Calculated properties

crystal; symmetry; system; experiment; functional; remark; result
HfZr3; P63/mmc; -; -; PBEsol; -; DOS within ~0.2 eV of EF 0.933 states/eV per atom
orthorhombic Cd2HgS3; Imm2; -; -; MACE-MPA-0+D3(BJ) (machine-learned potential); -; V/N 25.6 Å^3/atom
CdHg3Br8; P-42m; -1% biaxial strain in the (001) plane; -; PBE+D3(BJ); -; "strain-induced change in total energy 0.414 meV/atom; average in-plane normal stress (+ tensile, − compressive) -0.176 GPa"
tetragonal Cu9InSnSb; P4mm; -; -; MACE-MPA-0 (machine-learned potential); -; "arithmetic mean of the Voigt and Reuss shear moduli 32.00 GPa; Hill-averaged Young's modulus 87.26 GPa; C11 145.0 GPa; C12 87.86 GPa; C13 87.38 GPa; C33 142.6 GPa"
trigonal SnGe3Si8; P3m1; (0001) biaxial strain, ε = -2.4%; -; PBEsol; -; strain along the (0001) plane normal 1.023 %
Al2Cu; I4/mmm; +2% uniaxial strain along [100]; unstrained Al2Cu (I4/mcm): volume = 14.96 Å³/atom (diffraction); EAM (force field); -; V/N 13.5 Å^3/atom
hexagonal Pb2Ti2P3Cl3; P-6m2; under 1.5 GPa; -; PBE; -; volumetric strain -3.147 %
Sn3MgO4; -; 2D slab, strained +0.75% along both in-plane axes; -; HSE06; -; calculated minimum direct energy gap 3.571 eV
orthorhombic HfTa3Si4; Pmmm; under 10 GPa; -; PBEsol; -; V/N 15.0 Å^3/atom
tetragonal In3GaP4; I422; -; -; PBEsol; -; V/N 19.3 Å^3/atom
rhombohedral TaCu; R-3m; (0001) biaxial strain, ε = +0.75%; -; ADP (force field); doubtful: it relaxed to a cell whose proportions differ from the given one's by over 8%; V/N 16.2 Å^3/atom
tetragonal Pb2HfTiO6; I4mm; -; -; MACE-MPA-0 (machine-learned potential); -; V/N 13.8 Å^3/atom
As2Se3; -; 2D slab, at the lattice parameters of As2S3; -; HSE06@PBE; -; valence band maximum below the vacuum level 5.32 eV
tetragonal BaFe2PbO6; P4/mmm; (001) biaxial strain, ε = -1.6%; -; MACE-MPA-0 (machine-learned potential); -; "strain-induced change in total energy 4.100 meV/atom; average in-plane normal stress (+ tensile, − compressive) -3.295 GPa"
rhombohedral MgZnO2; R3m; under 4 GPa; -; r2SCAN; -; harmonic average of the effective mass of holes over crystal directions 0.923 mₑ
Cu2CdZnO4; Cm; -; -; PBEsol; -; "DOS within ~0.2 eV of EF 0.773 states/eV per atom; spin polarization near the Fermi level -20.97 %; largest local spin magnetic moment μ_spin 0.240 Bohr magnetons"